Simulation summary

crystal	space group	case	experiment	functional	remark	result
Pt3Ni2Au	No. 123	at a pressure of 2.5 GPa	-	DFT (r2SCAN)	doubtful	lowest ω_opt(Γ) (< 0 if imaginary) 48.61 cm^-1
Rb4SSe	P4/mmm	+1% biaxial strain in the (001) plane	-	PET-MAD-S 1.6+D3(BJ) (machine-learned potential)	-	lowest ω_opt(Γ) (< 0 if imaginary) 52.49 cm^-1
CN2OS2	No. 19	at a pressure of 1 GPa	-	rVV10	-	lowest ω_opt(Γ) (< 0 if imaginary) 55.27 cm^-1
Sr3SSe2	No. 164	uniaxial [1-100] strain of +0.5%	-	HISS	-	lowest ω_opt(Γ) (< 0 if imaginary) 79.54 cm^-1
MgTiO3	No. 63	-	-	MACE-MPA-0 (machine-learned potential)	-	lowest ω_opt(Γ) (< 0 if imaginary) -104.3 cm^-1
Sc4La	I4/m	-	-	PET-MAD-S 1.6 (machine-learned potential)	-	lowest ω_opt(Γ) (< 0 if imaginary) 71.55 cm^-1
KReCl6	R-3	-	-	PET-OMat-S (machine-learned potential)	doubtful: it relaxed to a cell whose proportions differ from the given one's by over 8%	lowest ω_opt(Γ) (< 0 if imaginary) 35.16 cm^-1
Sr3ZnN2O	No. 123	-	-	PET-OMAD-S (machine-learned potential)	-	lowest ω_opt(Γ) (< 0 if imaginary) 84.72 cm^-1; isotropic average of the lattice thermal conductivity tensor at 300 K 3.933 W/(m·K); 300 K lattice thermal conductivity (LTC) transverse to the c axis 4.084 W/(m·K); κL,c(300 K) 3.632 W/(m·K); isotopically pure lattice thermal conductivity κ_pure at 300 K, averaged over x, y and z 3.984 W/(m·K)
ordered Mg0.25Cd0.75S	No. 215	-	-	PET-OMat-S (machine-learned potential)	-	lowest ω_opt(Γ) (< 0 if imaginary) 55.46 cm^-1
CaWO4	No. 88	+3% [001] uniaxial strain, lateral dimensions fixed	-	hybrid DFT (HSE06)	-	lowest ω_opt(Γ) (< 0 if imaginary) 79.87 cm^-1
V3Ta2NbC6	No. 99	-	-	SevenNet-0 (machine-learned potential)	-	lowest ω_opt(Γ) (< 0 if imaginary) 50.39 cm^-1
InAlMo2O8	P-3m1	+0.5% biaxial strain in the (0001) plane	-	DFT (PBEsol)	-	lowest ω_opt(Γ) (< 0 if imaginary) 26.56 cm^-1; average ε∞ 3.683; static refractive index n(0) averaged over directions 1.919; birefringence (ne − no) -0.100
LaIrZn	No. 187	uniaxial [1-100] strain of +2.4%	-	DFT (PBEsol)	-	lowest ω_opt(Γ) (< 0 if imaginary) 70.68 cm^-1
Li2O	No. 225	-	electronic permittivity = 2.68 (infrared reflectivity), refractive index = 1.64 (at 590 nm)	r2SCAN+D3(BJ)-ATM	-	lowest ω_opt(Γ) (< 0 if imaginary) 474.9 cm^-1; average ε∞ 2.733; static refractive index n(0) averaged over directions 1.653; birefringence (ne − no) 0.000
Ge4SSeTe2	No. 160	at a pressure of 6 GPa	-	PET-MAD-S 1.6 (machine-learned potential)	-	lowest ω_opt(Γ) (< 0 if imaginary) 46.54 cm^-1
Cu2ZnCdV2O8	No. 12	ε_biax = +4.5% in the (001) plane, all other strains zero	-	DFT (PBEsol)	-	lowest ω_opt(Γ) (< 0 if imaginary) -39.73 cm^-1